crystal, space group, system, method, remark, result, experiment
AgCu3Al2, "P3m1, no. 156", "neutral copper-site vacancy (site 3 of 3), 54-atom simulation cell, with respect to the elemental phases", HSE06, doubtful: it includes the strain energy of another functional's geometry, energy of formation 0.82 eV, -
Rb2K2OBr2, "I4/mmm, no. 139", -, PBEsol, -, formation energy -1.53 eV atom⁻¹, -
ordered Sn2.5Ge0.5N4, "R-3m, no. 166", -, PET-MAD-S 1.6 (machine-learned potential), -, vL (polycrystal) 6.729 km/s; polycrystalline transverse sound velocity 3.823 km/s; θD^el 543.2 K, -
Nb2MoGa2, P4/mbm, -, r2SCAN, -, density of states N(E) averaged over approximately EF ± 0.4 eV 0.403 states/eV per atom, -
HgZn3Se3Te, "P3m1, no. 156", "sulfur dopant on a tellurium site, 1/4 substitution", HISS, -, computed largest energy gap near the Fermi level 0.976 eV; computed electronic gap between occupied and empty levels 0.976 eV, -
CoNi2Ga3, "P4/mmm, no. 123", "(101) surface plane, slab thickness = 10.7 Å", HSEsol, -, density of states N(E) averaged over approximately EF ± 0.2 eV 0.301 states/eV per atom, -
Au8Sn, "I4/mmm, no. 139", -, BEEF-vdW, doubtful, density of states N(E) averaged over approximately EF ± 0.2 eV 0.292 states/eV per atom, -
BaAgSbSe3, "P21/m, no. 11", "(010) surface plane, slab thickness = 10.6 Å", r2SCAN, -, surface energy γ 0.46 J m⁻², -
Ag3Br2Cl2, "P-1, no. 2", "sulfur dopant on a bromine site, 1/10 substitution", WC, doubtful: it includes the strain energy of another functional's geometry, substitution energy 1.28 eV, -
Mg5MnS6, "C2/m, no. 12", "selenium dopant on a sulfur site (site 1 of 2), 16.7% Se doping", LDA, -, net spin magnetic moment per cell 5 μ_B; largest local magnetic moment (spin contribution) 4.694 μ_B, -
NbSiC2, "Pmn21, no. 31", -, OFR2, -, density of states N(E) averaged over approximately EF ± 0.4 eV 0.445 states/eV per atom, -
GaAl2As2Sb, "P1, no. 1", "neutral aluminum-site vacancy (site 3 of 4), simulation box of 48 atoms", HSE06, -, computed largest energy gap near the Fermi level 0.868 eV; computed electronic gap between occupied and empty levels 0.000 eV, -
TiMnS4, "P2/m, no. 10", "2D sheet, 1 ML", rVV10, -, density of states N(E) averaged over approximately EF ± 0.2 eV 0.208 states/eV per atom; spin polarization P close to the Fermi level -50.98 %; largest local magnetic moment (spin contribution) 2.713 μ_B, -
MgZn2NiO4, "Cmmm, no. 65", -, HSE06, -, polycrystalline transverse sound velocity 3.995 km/s; θD^el 626.0 K, -
tetragonal Cs2AgF4, -, "(001) surface plane, slab thickness = 14.4 Å", PBEsol, -, work function φ 4.17 eV, -
Nb8V2Mo, "C2/m, no. 12", "(100) surface plane, slab thickness = 22.6 Å", r2SCAN+SOC, -, work function φ 4.00 eV, -
Zn2ZrGe2, "Cmcm, no. 63", "(110) surface plane, slab thickness = 11.2 Å", r2SCAN+D3(BJ)-ATM, -, density of states N(E) averaged over approximately EF ± 0.2 eV 0.363 states/eV per atom, -
Mg4Ru2IrAu, "C2/m, no. 12", -, HSE06, -, computed electronic band gap 0.00 eV, -
Nb2O5, "C2/m, no. 12", -, AM05, doubtful: a label or description may not fit the structure that was computed, atomic volume 17.4 Å³/atom, Nb2O5 (C2/c): volume 11.91 Å³/atom (diffraction)
Ru2CoNi3Al6, "P4mm, no. 99", "neutral aluminum-on-nickel antisite defect (next to 8 Al, 5 Ni and 1 Ru), 48-atom simulation cell, with respect to the elemental phases", r2SCAN+rVV10, -, energy of formation 1.55 eV, -
YScCu2, P4/mmm, -, PBEsol, -, atomic volume 18.2 Å³/atom, -
TaRu3Al2, P4/mmm, "(110) surface, 8.7 Å film", LDA, doubtful, density of states N(E) averaged over approximately EF ± 0.2 eV 0.748 states/eV per atom, -
Ag3AuIn4O8, "R-3m, no. 166", -, OFR2, doubtful: it includes the strain energy of another functional's geometry, mixing energy relative to AgInO2 and AuInO2 in the R-3m structure -9.221 meV/atom, -
Ca2PtGe2, "C2/m, no. 12", "antimony dopant on a germanium site (4-fold site), 1/12 substitution", HISS, -, density of states N(E) averaged over approximately EF ± 0.4 eV 0.286 states/eV per atom, -
UNi4Al, F-43m, "neutral U-on-Ni antisite, 24-atom cell, from the pure elements", r2SCAN+rVV10, -, energy of formation 1.56 eV, -
MgTiIrPt, "I-4m2, no. 119", "cobalt dopant on a platinum site, 1/8 substitution", r2SCAN+rVV10, -, substitution energy 1.66 eV, -
FePt3Ni4, "Immm, no. 71", "(010) surface plane, slab thickness = 7.5 Å", PBEsol, -, surface energy γ 2.47 J m⁻², -
La2YPt4Ga3, C222, "neutral Y-on-La antisite, 30-atom cell, from the pure elements", HSE06, doubtful: it includes the strain energy of another functional's geometry, energy of formation 0.05 eV, -
UCu2P2, "P-3m1, no. 164", "(11-20) surface plane, slab thickness = 3.8 Å", rev-vdW-DF2+SOC, doubtful: it includes the strain energy of another functional's geometry, surface energy γ 1.38 J m⁻², -
Cu3Au-type VPt3, -, "yttrium dopant on a vanadium site, 1/8 substitution", r2SCAN, -, substitution energy -1.64 eV, -
Mg4NiCu, "P4/mcc, no. 124", -, HSE06, -, computed electronic band gap 0.00 eV, -
CaAuBiSe3, "P21/m, no. 11", "(010) surface plane, slab thickness = 6.0 Å", PET-OMAD-S (machine-learned potential), -, surface energy γ 0.50 J m⁻², -